Task: estimate the r²SCAN result for Ag2AlSc3 [P-3m1, no. 164].
Answer: volume 19.8 Å³ per atom

Task: estimate the optB88-vdW result for As3Cd2SbSn2 [C2, no. 5].
Answer: volume 30.9 Å³ per atom

Task: estimate the optB88-vdW result for Ru2Sc3Si [P4/mmm, no. 123].
Answer: volume 16.7 Å³ per atom

In experiments on ZnSnAs2 (I-42d), the volume is 25.04 Å³/atom (diffraction).
Task: estimate the PET-OMat-S+D3(BJ) (machine-learned potential) result for chalcopyrite ZnSnAs2 [I-42d].
Answer: volume 25.3 Å³ per atom